Computed values

Within r2SCAN, Ba4YCuW2O12 (R-3m) (element: O) is found to have an energy of a vacancy of O in a face of 4.54 eV.

A La atom occupying a Ca lattice site in SrCaMgP2 (strontium calcium magnesium phosphide) (Cmc21) was studied in the study of a defect (r²SCAN, against HSE06's band edges), where its defect's formation energy in mid-gap, under the growth that favours it equals 0.05 eV.

Within r2SCAN, YNi6Ge4 (R-3m) is found to have a density of 8.33 g/cm³, an energy above competing phases of 141 meV/atom, a cohesive energy of 4.65 eV/atom and a states at Fermi level of 0.73 per eV per atom.

Within r2SCAN, the (110) surface of intermetallic SrGdRh4 (F-43m) is found to have a surface energy of 1.6 J/m².

Within r²SCAN, against HSE06's band edges, a Fe atom occupying an Al lattice site in monoclinic aluminum niobate is found to have a defect's donor level, below the conduction-band bottom of 3.34 eV, a defect's acceptor level, above the valence-band top of 4.09 eV and a defect's deepest level, from the nearer band edge of 1.78 eV.

The (0001) surface of hexagonal MnNiGe (P63/mmc) was studied in RPBE, where its adsorption energy of H by RPBE equals 0.09 eV, its adsorption energy of N by RPBE equals 0.06 eV and its adsorption energy of H less that of N by RPBE equals 0.03 eV.

The (001) surface of Zr4In2N (I41/amd) (sites: 1) was studied in RPA, on RPBE's structures, where its adsorption energy of H in the RPA equals -0.12 eV.

The (112) surface of NdFe2SiC (Cmcm) was studied in r2SCAN, where its work function equals 3.7 eV.

Experiment gives Tl2SnAs2Se6 (P-3) a band gap of 1.08 eV (powder, diffuse reflectance). Tl2SnAs2Se6 (P-3) was studied in HSE06, where its theoretical band gap equals 1.1 eV.

Within r2SCAN, Be2Sn2SbP3 (C2) is found to have a volume of 22 Å³ per atom.

Within r²SCAN+rVV10 (on a learned potential's structures, which DFT didn't relax again where its forces were small, with any size correction from that potential's own relaxations), Sc3Zr2Sb3 (P63/mcm) (ion: Zr, by: vacancy, directions: 1) is found to have a migration barrier for Zr by vacancies along the easiest path of 2.15 eV.

The (110) surface of ZnIn2GeN4 (I-42m) was studied in DD-RSH-CAM, as a correction to r²SCAN+rVV10 (remark: from the mean of two faces 0.9 eV apart), where its ionisation energy by DD-RSH-CAM equals 6.30 eV and its electron affinity by DD-RSH-CAM equals 4.60 eV.

viitaniemiite (NaCaAl(PO4)(OH)F2) was studied in r2SCAN, where its volume equals 11 Å³ per atom.

A Fe interstitial defect in BeGeN2 (Pna21) was studied in the study of a defect (r²SCAN, against HSE06's band edges), where its defect's formation energy in mid-gap, under the growth that favours it equals 6.79 eV and its interstitial's formation energy in mid-gap, from its element equals 6.69 eV.

BaSn3S4 (Cm) was studied in r²SCAN+rVV10, where its shear modulus equals 19 GPa and its Young's modulus equals 47 GPa.

Within r2SCAN, the (311) surface of V2Ni21B6 (vanadium nickel boride) (Fm-3m) (NSP calculation) is found to have a surface energy of 2.7 J/m².

SrLa2Al2O7 (strontium lanthanum aluminum oxide) (Cmcm) was studied in the study of doping limits (r²SCAN, against HSE06's band edges), where its p-type doping limit above the valence-band top equals 1.50 eV.

A neutral Ir vacancy defect in intermetallic Zr2MnIr3 (R-3m) (at the Ir-rich extreme) was studied in r2SCAN, where its defect formation energy equals 2.9 eV.

A Mn interstitial defect in Bi3O2Se3 (I4/mmm) was studied in the study of a defect (r²SCAN+rVV10, against HSE06's band edges), where its defect's formation energy in mid-gap, under the growth that favours it equals 2.70 eV and its interstitial's formation energy in mid-gap, from its element equals -0.25 eV.

Within r²SCAN+rVV10, ThGeS (I4/mmm) is found to have an elongation of the equilibrium shape of 1, a flatness of the equilibrium shape of 1.52, a share of the equilibrium shape on its main form of face of 39 %, a mean surface energy of the equilibrium shape of 1.099 J/m², a formation energy of a 5 nm particle of -1.408 eV per atom and a sphericity of the equilibrium shape of 0.89.

Within r2SCAN, intermetallic Y4Zn3Al (Pmmm) is found to have an elongation of the equilibrium shape of 1.01, a flatness of the equilibrium shape of 1, a mean surface energy of the equilibrium shape of 1.208 J/m², a formation energy of a 5 nm particle of -0.185 eV per atom and a sphericity of the equilibrium shape of 0.95.

Within r2SCAN, LiV8O14 (lithium vanadium oxide) (Pm) is found to have an energy of formation of -2.5 eV per atom.

Within r²SCAN+rVV10, Rb2Pb2Se3 (rubidium lead selenide) (P21/c) is found to have a volume of 34 Å³ per atom.

Within r2SCAN, intermetallic TiPdAu2 (Pmmn) is found to have a shear modulus of 60 GPa and a Young's modulus of 162 GPa.

Within band alignment (HSE06, as a correction to r²SCAN), the (100) surface of magnesium metasilicate (C2/c) (remark: a learned potential puts a cut that couldn't be used 0.43 J/m² lower; the crystal distorts in a learned potential) is found to have a barrier for electrons from GaN by HSE06 of 1.22 eV, a barrier for holes from GaN by HSE06 of 1.69 eV and a limiting barrier from GaN by HSE06 at the most stable face of 1.22 eV.

Ge3F8 (P21/c) was studied in r²SCAN+rVV10, where its bulk modulus equals 31 GPa.

Sr8Bi11PO38 (P2) was studied in r2SCAN, where its electronic permittivity by r2SCAN equals 4.37.

Within HSE06, InB3O6 (R3) is found to have a theoretical least direct gap of 3.88 eV.

As measured, In2O3 (bixbyite, Ia-3) has a band gap of 2.93 eV. Within HSE06, In2O3 (Pnma) is found to have a theoretical least direct gap of 1.84 eV.

When BiSb3Te6 (alloy, R-3m) is measured, the band gap is 0.17 eV (FTIR absorption edge). BiSb3Te6 (Cm) was studied in HSE06, where its theoretical least direct gap equals 0.52 eV and its theoretical band gap with spin-orbit coupling equals 0.12 eV.

intermetallic Gd2CoSn6 (Cmmm) was studied in r2SCAN, where its volume equals 24 Å³ per atom.

ScBC (P63/mmc) was studied in r2SCAN, where its bulk modulus equals 231 GPa.